Computed values

[PBE+D3(BJ)] Hf2SSeTe2 (P3m1): near-Fermi-level density of states (DOS, window half-width ≈ 0.4 eV) = 0.218 states/eV per atom
[PBE] MoGeSi (I4mm): near-Fermi-level density of states (DOS, window half-width ≈ 0.4 eV) = 0.193 states/eV per atom
[rSCAN] TaWN2 (P-6m2): near-Fermi-level density of states (DOS, window half-width ≈ 0.4 eV) = 0.392 states/eV per atom
[r²SCAN] iron monoboride (Cmcm): near-Fermi-level density of states (DOS, window half-width ≈ 0.4 eV) = 0.496 states/eV per atom, spin polarization near EF = -47.17 %, maximum local spin moment = 1.943 μB [experiment: FeB (Pnma): ordered moment 1.1 μB (for Fe, 4 K, magnetisation)]
[LAK] Pd4SnPbGe2 (Pm), 1 + 1 superlattice: near-Fermi-level density of states (DOS, window half-width ≈ 0.4 eV) = 0.276 states/eV per atom
[PBE] NbSSe (R3m): near-Fermi-level density of states (DOS, window half-width ≈ 0.4 eV) = 0.692 states/eV per atom
[r²SCAN] TiTaRu2 (P4/mmm) (remark: doubtful): near-Fermi-level density of states (DOS, window half-width ≈ 0.4 eV) = 0.645 states/eV per atom
[PBEsol] Zr2CN (P4/nmm): near-Fermi-level density of states (DOS, window half-width ≈ 0.4 eV) = 0.225 states/eV per atom
[revPBE] SrFeO2 (P4/mmm): near-Fermi-level density of states (DOS, window half-width ≈ 0.4 eV) = 0.462 states/eV per atom, spin polarization near EF = -61.40 %, maximum local spin moment = 2.757 μB [experiment: ordered moment 3.6 μB (for Fe, at 10 K, by neutron diffraction, on a powder)]
[LDA (VWN)] Ti2Zr2SiGe (Amm2), 1 + 1 superlattice: near-Fermi-level density of states (DOS, window half-width ≈ 0.4 eV) = 1.126 states/eV per atom
[LDA (VWN)] NbCoPtAl (Pmmm) (remark: doubtful: the average over energy may be far from the value at the Fermi level itself, and can even change the other way): near-Fermi-level density of states (DOS, window half-width ≈ 0.4 eV) = 1.056 states/eV per atom
[PBE] Cd2BiCl (P-6m2) (remark: doubtful): near-Fermi-level density of states (DOS, window half-width ≈ 0.4 eV) = 0.246 states/eV per atom
[optB88-vdW] Ga4N2AsP (Pm), 1 + 1 superlattice: near-Fermi-level density of states (DOS, window half-width ≈ 0.4 eV) = 0.067 states/eV per atom
[PBE] vanadium (Im-3m): near-Fermi-level density of states (DOS, window half-width ≈ 0.4 eV) = 1.641 states/eV per atom, polarization-averaged intraband plasma energy = 8.068 eV, (ρλ)_avg over directions = 3.498 10⁻¹⁶ Ω m² [experiment: plasma energy 5.29 eV (from infrared Drude fit, optical)]
[LDA] fluorite-type CoSi2 (Fm-3m): near-Fermi-level density of states (DOS, window half-width ≈ 0.4 eV) = 0.350 states/eV per atom
[PBE] RuIr (P4/nmm), 2 + 2 superlattice: near-Fermi-level density of states (DOS, window half-width ≈ 0.4 eV) = 0.973 states/eV per atom, polarization-averaged intraband plasma energy = 9.231 eV, free-carrier plasma energy in the ab plane = 9.516 eV, Drude plasma energy ħω_p along the c axis = 8.632 eV, (ρλ)_avg over directions = 4.305 10⁻¹⁶ Ω m², in-plane ρλ product = 4.024 10⁻¹⁶ Ω m²
[PBEsol] Co3Ag (P6_3/mmc) (remark: doubtful): near-Fermi-level density of states (DOS, window half-width ≈ 0.4 eV) = 1.144 states/eV per atom, spin polarization near EF = -73.27 %
[rev-vdW-DF2] Ti2SSe2Te (Pm): near-Fermi-level density of states (DOS, window half-width ≈ 0.4 eV) = 0.634 states/eV per atom
[PBEsol] MnCoPt3Ni3 (Pmm2), 1 + 1 superlattice: near-Fermi-level density of states (DOS, window half-width ≈ 0.4 eV) = 1.193 states/eV per atom, spin polarization near EF = -33.03 %, maximum local spin moment = 3.430 μB
[MS2] Ru4Zn2SnGe (P4/mmm), 1 + 1 superlattice: near-Fermi-level density of states (DOS, window half-width ≈ 0.4 eV) = 0.906 states/eV per atom
[LDA] CeYCu4Si2Ge2 (P4mm), 1 + 1 superlattice: near-Fermi-level density of states (DOS, window half-width ≈ 0.4 eV) = 0.770 states/eV per atom, spin polarization near EF = 29.33 %, maximum local spin moment = 0.368 μB
[PBE+D3(BJ)] NbMoS4 (Cm) (remark: doubtful): near-Fermi-level density of states (DOS, window half-width ≈ 0.4 eV) = 0.438 states/eV per atom
[WC] TiNbTa2Si8 (C222), 1 + 1 superlattice: near-Fermi-level density of states (DOS, window half-width ≈ 0.4 eV) = 0.325 states/eV per atom
[PBE] Nb4CNO2 (R-3m), 1 + 1 superlattice: near-Fermi-level density of states (DOS, window half-width ≈ 0.4 eV) = 0.437 states/eV per atom